DFT results

We ran GGA-PBEsol on MnPd7 (No. 65) and found that its V/N is 14.4 Å3/atom.
When PbGe3Te4 (R3m) is calculated with HSE, the V/N is 30.4 Å3/atom.
We ran EAM (force field) on CoPt (No. 51) (under an applied pressure of 20 GPa) and found that its V/N is 11.8 Å3/atom. As measured, CoPt (P4/mmm) at ambient pressure has a volume of 13.34 Å³/atom (diffraction).
When ReMo2PtTe8 (No. 10) is calculated with optB88-vdW, the V/N is 27.1 Å3/atom.
We ran OFR2 on SrAu2GaAl (No. 119) and found that its V/N is 21.1 Å3/atom.
We ran DFT-LDA on FeCl2F6 (No. 148) and found that its V/N is 12.9 Å3/atom.
When BaSe (P63/mmc) is calculated with PET-OMAD-S (machine-learned potential), the V/N is 34.9 Å3/atom. In the lab, BaSe (Fm-3m) shows a volume of 35.94 Å³/atom (diffraction).
We ran r²SCAN on TaPt2S4Te2 (No. 12) (+1.5% (001) biaxial strain) and found that its V/N is 24.1 Å3/atom.
We ran HSE on Zr2MnIn (No. 123) (under an applied pressure of 7.5 GPa) and found that its V/N is 19.8 Å3/atom.
We ran SevenNet-0 (machine-learned potential) on ordered Ba0.5Sr0.5Se0.75Te0.25 (No. 47) (+1% (001) biaxial strain) and found that its V/N is 36.5 Å3/atom.
When Hf3NbRh12 (No. 229) (under an applied pressure of 4 GPa) is calculated with PET-MAD-S 1.6 (machine-learned potential), the V/N is 14.6 Å3/atom.
When FeB-type HfSi (No. 62) is calculated with MACE-MPA-0 (machine-learned potential), the V/N is 17.0 Å3/atom. In the lab, HfSi (Pnma) shows a volume of 16.97 Å³/atom (diffraction).
When W2Ru5Ir (No. 38) is calculated with HSEsol+SOC, the V/N is 13.6 Å3/atom.
When Cs2CaZn2S4 (C2/m) is calculated with optPBE-vdW, the V/N is 27.2 Å3/atom.
We ran GGA-PBEsol on Fe4Pt5Ni (P4/mmm) (at 3 GPa) and found that its V/N is 13.1 Å3/atom.
When ZnCu7 (No. 225) is calculated with GGA-PBEsol, the V/N is 11.7 Å3/atom.